Calculated properties

Calculations on CeCuZnP2 (space group P3m1) with PBE yield an a of 4.017 angstrom and a cell length c of 6.679 angstrom.
With PBEsol, we obtain for a (010) slab of ordered Hf0.5Zr0.5O2 (space group Pc) (10.5 Å film) an ionisation energy of 7.24 eV.
With LDA, we obtain for N substituting for Ge in hexagonal-diamond Ge (space group P63/mmc) (under -2% of biaxial strain in the (0001) plane, 25% N) (remark: doubtful) a total spin magnetic moment of the cell of 0.003 Bohr magnetons and a maximum site-projected spin moment of 0.001 Bohr magnetons.
With LDA, we obtain for a La substitutional on Ba (La_Ba) in KBa4Sb3O (space group Fmmm) (1 in 16) (remark: doubtful: it includes the strain energy of another functional's geometry) a substitution energy E_sub of 0.08 eV.
With rev-vdW-DF2, we obtain for Fe substituting for Mo (site 3 of 4) in Mo4S5Se3 (space group P3m1) (8.33% Fe) (remark: doubtful) a total spin magnetic moment of the cell of 1.996 Bohr magnetons and a maximum site-projected spin moment of 1.237 Bohr magnetons.
With RPBE, we obtain for a (10-10) slab of elemental ruthenium (Ru) (9.4 Å film) a density of states within about 0.2 eV of the Fermi energy of 1.396 states/eV per atom.
With PBEsol, we obtain for a (10-10) slab of PtSeTe (space group P-3m1) (10.2 Å film) a density of states within about 0.2 eV of the Fermi energy of 0.297 states/eV per atom.
With PBE+D3(BJ), we obtain for PbO-type ferrous telluride an a of 3.603 angstrom, a cell length c of 6.279 angstrom, a crystal density of 7.475 g/cc, an average nearest-neighbor distance of 2.558 angstrom and a mean layer spacing of 6.279 angstrom. When it is measured, a = 3.826, c = 6.292 Å (powder XRD) and the density is 6.8 g/cm³.
Calculations on the tantalum vanadium molybdenum oxide TaV2MoO6 (space group R3) with WC (remark: doubtful: it includes the strain energy of another functional's geometry) yield an enthalpy of formation of -2.17 eV/atom.
With LDA, we obtain for a P substitutional on Sn (P_Sn) (next to 4 Sn) in ordered Si0.5Sn0.5 (space group P3m1) (1 in 12) a density of states within about 0.4 eV of the Fermi energy of 0.174 states/eV per atom.
With PET-MAD-S 1.6 (machine-learned potential), we obtain for a (001) slab of marcasite iron ditelluride (space group Pnnm) (3.9 Å film) a surface energy per unit area of 0.79 J/m².
With PBE+U, we obtain for a (100) film of VO2 (about 9 Å thick, with S for the outermost O) a vacuum work function of 6.12 eV.
Calculations on a (11-20) slab of Ge3C (space group P3m1) (7.2 Å film) with LDA yield a surface energy per unit area of 0.67 J/m².
Calculations on BiSbS3 (space group C2/m) with PET-OMat-S+D3(BJ) (machine-learned potential) yield an average volume per atom of 24.4 Å³/atom.
Calculations on a (11-20) slab of indium gallium phosphide In2GaP3 (space group P3m1) (8.1 Å film) with LDA yield an E_vac − E_CBM of 4.25 eV.
Calculations on the W-Pt-Pd compound WPtPd (space group Imm2) with PBEsol (remark: without LO-TO splitting) yield an ω_max(Γ) of 217 1/cm.